Calculated properties

Calculations on orthorhombic ZnCdSnMgO4 (Pmmm, No. 47) with DFT-LDA yield a density of states within about 0.4 eV of the Fermi level of 0.122 states/eV per atom.
Calculations on a neutral Ir vacancy in A15 Ti3Ir (Pm-3n) (32-atom cell, Ti-rich) with PET-MAD-S 1.6 (machine-learned potential) yield a formation energy of 2.6 eV.
With PET-OMat-S (machine-learned potential), we obtain for orthorhombic SnIn3Ag2Cu2 (Pmm2, No. 25) a bulk modulus of 59 GPa.
With DFT (PBEsol), we obtain for bromine on the selenium site (BrSe) (site 1 of 2) in orthorhombic GaLiSe2 (1 of 16 replaced) a computed widest gap near the Fermi level of 1.644 eV and a computed gap between filled and empty levels of 0.016 eV. As measured, undoped GaLiSe2 (Pna21) has a band gap of 3.13 eV (295 K, optical transmittance).
Calculations on rhombohedral ZnCdSe2(11-20) (R3m, No. 160) (4.1-Å-thick slab) with HSE06@PBE yield a computed smallest direct gap of 2.995 eV. As measured, bulk ZnCdSe2 (alloy, F-43m) has a band gap of 2.1 eV (experimental value quoted from Adachi's 2009 compilation).
With r2SCAN+rVV10, we obtain for antimony on the bismuth site (SbBi) (site 3 of 4) in trigonal Bi2Te (P-3m1, No. 164) (1 of 24 replaced) (remark: doubtful) a density of states within about 0.4 eV of the Fermi level of 0.496 states/eV per atom.
Calculations on Al substituting for Fe (next to 8 Fe and 4 Ni) in Fe2CoNi2 (I4mm) (10% Al) with DFT (PBEsol) yield a largest spin moment on one atom of 2.358 μB.
Calculations on defect stannite In2ZnSe4(101) (15.7-Å-thick slab) with HSE06@PBE yield an ionization potential of 6.4 eV.
Calculations on the (001) surface of brezinaite (Cr3S4) (C2/m) (5.4 Å film) with DFT (PBE) yield a surface energy of 1.0 J/m².
With DFT (r2SCAN), we obtain for rhombohedral Cu3Ni(11-20) (R-3m, No. 166) (6.2-Å-thick slab) (remark: doubtful: the cells may be in different spin or electronic states, so their differences needn't come from the stated change) a density of states within about 0.2 eV of the Fermi level of 0.562 states/eV per atom.
Calculations on the (110) surface of stishovite (SiO2) (P42/mnm) (5.9 Å film) with DFT (r2SCAN) yield an ionization potential of 8.5 eV. In experiments on SiO2 (amorphous), the ionisation energy is 9.4 eV.
Calculations on monoclinic NiPdGeSi(001) (P21/m, No. 11) (18.0-Å-thick slab) with r2SCAN+rVV10 yield a surface energy of 1.6 J/m².
With HSE06@PBE, we obtain for rhombohedral AlGaO3(11-20) (R-3, No. 148) (7.4-Å-thick slab) a computed band gap of 3.9 eV. As measured, AlGaO3 (alloy, R-3c) has a band gap of 6.45 eV (film, XPS energy-loss onset).
With DFT (PBEsol), we obtain for double perovskite TiLa2MgO6 a volume of 12 Å³ per atom. Experimentally, it has a volume of 12.10 Å³/atom (diffraction).
With DFT (PBEsol), we obtain for rhombohedral Sn3ZrTe8 (R3m, No. 160) a lattice constant a of 8.000 Å and a lattice constant c of 40.26 Å.
With DFT-LDA, we obtain for a free-standing 2D crystal of monoclinic Sb4Se3Te3 (Cm, No. 8) (number of layers: 1) a formation energy of -0.1 eV per atom.
Calculations on monoclinic Al2GeSiO7(010) (Cm, No. 8) (7.9-Å-thick slab) with DFT (PBEsol) yield a mean distance to the nearest neighbour of 1.722 Å, a distance between the film's outermost nuclei of 6.900 Å and a shortest distance between two atoms of 1.599 Å.
Calculations on ZrAl3 (C2/m) with SCAN yield a density of states within about 0.4 eV of the Fermi level of 0.248 states/eV per atom.
Calculations on orthorhombic PtSi (Pnma, No. 62) with DFT-LDA (remark: doubtful: it includes the strain energy of another functional's geometry) yield a formation energy of -0.7 eV per atom. In experiments on it, the formation enthalpy is -120 kJ/mol (298.15 K).
Calculations on tin on the antimony site (SnSb) in rhombohedral BiSbSe3 (R3m, No. 160) (1 of 7 replaced) with SCAN (remark: doubtful: it includes the strain energy of another functional's geometry) yield a substitution energy of -0.1 eV.
Calculations on NiAs-type CrTe(11-20) (P63/mmc, No. 194) (6.2-Å-thick slab) with DFT (PBEsol) yield a density of states within about 0.4 eV of the Fermi level of 0.455 states/eV per atom, a spin polarisation near the Fermi level of 72.36 % and a largest spin moment on one atom of 4.261 μB.
Calculations on L10 GaMn(110) (P4/mmm, No. 123) (3.8-Å-thick slab) with DFT (PBE) yield a density of states within about 0.2 eV of the Fermi level of 0.986 states/eV per atom, a spin polarisation near the Fermi level of -61.45 % and a largest spin moment on one atom of 3.472 μB.
Calculations on a (10-10)-oriented slab of W2Ta (~8 Å thick ({211} of the parent cubic lattice)) with DFT (PBEsol) yield a work function of 4.4 eV.
With DFT (PBE), we obtain for monoclinic Al4ZnLiNi4Fe2 (Pm, No. 6) a net magnetic moment of 0.1 μB per atom.